Computed values

- zinc-blende tantalum(IV) carbide: PBE density of states within about 0.2 eV of the Fermi level 0.348 states/eV per atom, mean Fermi velocity 7.116 10⁵ m/s, shear modulus (Hill average) 84.91 GPa, Young's modulus (Hill average) 226.7 GPa, elastic constant C11 331.7 GPa, elastic constant C12 176.8 GPa [experiment: TaC (Fm-3m): shear modulus 216 GPa (room-temperature experiment of Brown et al. 1966), Young's modulus 540 GPa]